First-principles data

Within GFN1-xTB (tight binding), GeSi₅ (P2/c, #13) (+1% biaxial strain in the (001) plane) is found to have an electron band mass of 0.31 m₀. Within rev-vdW-DF2, C₁₀HgMn₂O₁₀ (P1̄, #2) (at 4.5 GPa) (remark: doubtful) is found to have an electron band mass of 2.81 m₀. In5AlP2As4 (P4mm) was studied in r2SCAN, where its density of states within about 0.4 eV of the Fermi energy equals 0.421 states/eV per atom. Within BLYP, NiPt (Amm2) is found to have a density of states within about 0.2 eV of the Fermi energy of 1.644 states/eV per atom, a spin polarization ratio near the Fermi energy of -71.74 % and a maximum local spin moment of 0.812 Bohr magnetons. In the lab, Ni0.5Pt0.5 (alloy, Fm-3m) shows an ordered moment of 0.28 μB (for Ni, magnetic diffuse neutron scattering). Within LDA, technetium(VI) fluoride (P3̄1m, #162) is found to have a theoretical energy gap of 0.00 eV. intermetallic Li₃MgV₂Pd₁₈ (I4mm, #107) was studied in r2SCAN, where its ΔEf equals -0.30 eV/atom. cesium copper fluoride (CsCuF₆) (R3̄, #148) was studied in r²SCAN+SOC (remark: doubtful: the cell may not be fully relaxed), where its electron band mass equals 4.00 m₀. Within HSE06, wurtzite zinc telluride (P6₃mc, #186) (+1% uniaxial strain along [11-20]) is found to have an electron band mass of 0.12 m₀. Experiment gives unstrained ZnTe (phase not stated) an electron mass of 0.122 m_e (3.5 K, cyclotron resonance). Li2HgGeS3Se (P1) (P1 order with 50% unlike pairs) was studied in SevenNet-0 (machine-learned potential), where its volume per atom equals 23.0 Å³ per atom. lead calcium zinc sulfide (PbCaZnS₃) (Cmcm, #63) was studied in PET-MAD-S 1.6 (machine-learned potential), where its ΔEf equals -1.30 eV/atom. Within PBEsol, delafossite CuNbN₂ is found to have a ΔEf of -0.51 eV/atom. Within PET-OMat-S (machine-learned potential), Nb3V5Ni (Imm2) is found to have a Voigt–Reuss–Hill shear modulus of 29.45 GPa, an isotropic Young's modulus in the Voigt–Reuss–Hill (VRH) scheme of 83.64 GPa, a Poisson's ratio (Hill) of 0.420, a vL (polycrystal) of 5.392 km s⁻¹, a polycrystalline transverse sound velocity of 2.000 km s⁻¹ and a Debye temperature from elastic constants of 275.1 K. HfSTe (Aem2) was studied in v2-sregTM, where its theoretical energy gap equals 0.00 eV. molybdenum copper telluride (MoCu₃Te₄) (P4̄3m, #215) was studied in r2SCAN (remark: doubtful: a missing or small moment may come from starting with too little spin, or none), where its density of states within about 0.2 eV of the Fermi energy equals 0.792 states/eV per atom. Within revTPSS, titanium tungsten selenide (TiWSe₄) (P2/m, #10) (on the lattice of HfWSe4) is found to have a density of states within about 0.2 eV of the Fermi energy of 0.657 states/eV per atom. alpha-rhombohedral elemental boron (+2.4% biaxial strain in the (11-20) plane, other dimensions held) was studied in LDA, where its harmonic average of the effective mass of holes over crystal directions equals 0.312 m₀. Experimentally, unstrained B (β-rhombohedral, R-3m) has a hole mass of 1.8 m_e.